formula, space group, system, measured, functional, remark, result
Hf2SSe3Si4Zr2, Cm, "Ni incorporated on the Si sublattice, 1 in 16", -, PBE, doubtful, energy of substitution 1.18 eV
Zn2SSe, P3m1, -, -, r²SCAN, -, lattice parameter a 3.907 Å; cell length c 19.18 Å
Zr2SnPtS8, C2/m, "sheet, 1 layer", -, GLLB-SC, -, hole conductivity effective mass (directional harmonic mean) 0.586 m_e
SrPdCdGa2, P4/nmm, "(100) surface, 4.4 Å film", -, PBEsol, -, work function 3.14 eV
AlIn3O10P2, P1, -, -, revPBE+D3(BJ), doubtful, me* 1.10 m_e
Sc2Se2Te, R-3m, "ultrathin sheet, 2 layers", -, r²SCAN, -, conduction band minimum below the vacuum level 4.65 eV
Co2PtPdSi2, P-4m2, -, -, SevenNet-l3i5 (machine-learned potential), -, bulk elastic modulus 182 GPa
InS, C2/m, "ultrathin sheet, 2 layers", "bulk InS (orthorhombic, Pnnm): band gap = 1.9 eV", HSE06@PBE, -, calculated band gap 2.64 eV
CrB-type CaSi, Cmcm, -, "formation enthalpy = -0.5141 eV/atom (powder, 298 K, Knudsen effusion mass spectrometry and microbalance)", MACE-MPA-0 (machine-learned potential), -, enthalpy of formation -0.55 eV/atom
CGeSi2, Pmm2, "neutral vacancy on the Ge sublattice, 32-atom cell", -, PBE, -, D(E) averaged from about 0.4 eV below to about 0.4 eV above EF 0.186 states/eV per atom
Cs2SnGeBr6, P4/mmm, -, -, PBEsol, -, enthalpy of formation -1.30 eV/atom
Bi2O2Se(101) surface, I4/mmm, 3.7 Å film, "Bi2O2Se (I4/mmm): ionisation energy = 5.1 eV (n-type, valence band level)", PBE, -, valence band maximum below the vacuum level 5.13 eV
Ge3N8Si2Sn, Pm, -, -, PET-OMat-S (machine-learned potential), -, polycrystalline P-wave velocity 7.401 km/s; shear sound speed (polycrystalline) 3.875 km/s; Debye characteristic temperature from elastic data 554.1 K
diamond cubic Si, Fd-3m, "(111) surface, 18.9 Å film, hydrogen-capped", -, PBE, -, valence band maximum below the vacuum level 4.73 eV
diamond (C), -, "substitutional Si, 1 in 32", -, r²SCAN, doubtful, energy of substitution 3.91 eV
Br3I3KLi3Tl2, Cm, -, -, rev-vdW-DF2, doubtful: it includes the strain energy of another functional's geometry, ΔE_mix vs. R3m TlLiIBr and R3m KLiIBr -0.042 meV atom⁻¹
MgCdZn2S4, P3m1, -, -, PBE, -, lattice parameter a 3.972 Å; cell length c 13.07 Å
Hf2S4Te2Zr, C2/m, -, -, PBE+D3(BJ), -, average volume per atom 25.0 Å³ per atom
HfS3TeZr, Cm, "ultrathin sheet, 2 layers", -, PBE, -, calculated band gap 0.00 eV
SeTeW, P63mc, "ultrathin sheet, 2 layers", -, HSE06, -, calculated minimum direct band gap 1.412 eV
CHf4N5Zr2, Cm, -, -, PBEsol, -, D(E) averaged from about 0.4 eV below to about 0.4 eV above EF 0.284 states/eV per atom; ΔE_mix vs. C2/m Hf2ZrN3 and C2/m Hf2ZrC3 -25.24 meV atom⁻¹
cubic BaF2, Fm-3m, "(111) surface, 7.2 Å film", "surface energy = 0.28 J/m² ((111) face, cleavage)", PBE, -, surface energy σ 0.27 J/m2
In2SSe, P-3m1, "ultrathin sheet, 1 layer", -, PBE+D3(BJ), doubtful, conduction band minimum below the vacuum level 4.54 eV
Ge2SiSn, P-4m2, "neutral vacancy on the Sn sublattice, 32-atom cell, from the pure elements", -, PBEsol, -, ΔEf 1.94 eV